SevenNet-l3i5 (machine-learned potential) predicts that monoclinic SnPbBe$_{2}$SeTe$_{3}$ [Pm] has a volume of 28 Å³/atom.
r²SCAN+D3(BJ) predicts that triclinic AuGaTe$_{2}$ [P1] (+0.5% biaxial strain parallel to (001)) has a volume of 30 Å³/atom.
SevenNet-0+D3(BJ) (machine-learned potential) gives trigonal In$_{2}$NP [P3m1] (+1.5% biaxial strain parallel to (0001)) a volume of 21 Å³/atom.
GGA-PBEsol predicts that monoclinic HfZrV$_{10}$ [C2/m] (+1.6% biaxial strain parallel to (001)) has a volume of 15 Å³/atom.
CHGNet 0.3.0 (machine-learned potential) gives cubic MgNi$_{2}$Al [Fm$\bar{3}$m] a volume of 13 Å³/atom.
GGA-PBEsol predicts that SrSc2S2Se2 [Cccm] has a volume of 26 Å³/atom.
Experiment gives Mg2V2O7 (P-1) a volume of 12.13 Å³/atom (diffraction). HSEsol predicts that monoclinic Mg$_{2}$V$_{2}$O$_{7}$ [C2/m] has a volume of 12 Å³/atom.
In the lab, ScNi (Pm-3m) shows a volume of 15.94 Å³/atom (diffraction). r²SCAN+rVV10 predicts that cubic ScNi [Pm$\bar{3}$m] has a volume of 15 Å³/atom.
In experiments on TaSi2 (P6422), the volume is 14.47 Å³/atom (diffraction). r²SCAN+D3(BJ) predicts that orthorhombic TaSi$_{2}$ [Cmcm] has a volume of 15 Å³/atom.
TM gives hexagonal AuPd [P$\bar{6}$m2] a volume of 16 Å³/atom.
DFT-LDA gives tetragonal MnTlSn [I4mm] a volume of 21 Å³/atom.
GGA-PBEsol predicts that tetragonal Fr$_{2}$LiScBr$_{2}$Cl$_{4}$ [I4/mmm] has a volume of 28 Å³/atom.
r²SCAN+D3(BJ) gives SnHfTa2S8 [P2/m] a volume of 21 Å³/atom.
In experiments on unstrained BaZnO2 (P3121), the volume is 16.84 Å³/atom (diffraction). GGA-PBEsol predicts that trigonal BaZnO$_{2}$ [P3$_{1}$21] (-2.4% axial strain in the [0001] direction) has a volume of 16 Å³/atom.
Experiment gives BCl3 (P63/m) a volume of 26.21 Å³/atom (diffraction). PBEsol+D3(BJ) predicts that BCl3 [P63/m] has a volume of 24 Å³/atom.
When PbBr2 (Pnma) at ambient pressure is measured, the volume is 30.34 Å³/atom (diffraction). r²SCAN gives orthorhombic PbBr$_{2}$ (at a pressure of 2 GPa) a volume of 29 Å³/atom.